Crystal	Case	Theory	Calculated band-gap energy [eV]	expt.
CrB-type vanadium monoboride	-	revPBE	0.00	band gap = 0 eV (metallic, no gap)
rock-salt scandium monosulfide	2 GPa	PW91	0.00	ScS (Fm-3m) at ambient pressure: band gap = 0 eV (metallic, no gap)